Computed values

We ran PBE on clinopyroxene MgGeO₃ and found that its a is 9.718 Å, its cell length b is 9.053 Å, its unit cell dimension c is 5.227 Å, its ρ_calc is 4.266 g/cc, its mean nearest-neighbour distance is 1.820 Å and its angle β between the conventional lattice vectors a and c is 101.1 deg. Measurements on it find a = 9.604, b = 8.937, c = 5.16 Å (298 K, X-ray powder diffraction, on the paper's own axes). Measurements on MgGeO3 (ilmenite, R-3) find a density of 4.97 g/cm³.
We ran SevenNet-l3i5 (machine-learned potential) on ThOs₂B₂ (Fddd) ((010) in-plane biaxial strain of +1.5%) and found that its cell volume per atom is 15.6 Å³ per atom.
When Sc₂InGaO₆ (R3) is calculated with MACE-MPA-0 (machine-learned potential), the E_form is -2.73 eV atom⁻¹.
We ran MACE-MPA-0 (machine-learned potential) on Co₇Cu (C2/m) (+0.5% [001] uniaxial strain) and found that its cell volume per atom is 11.1 Å³ per atom.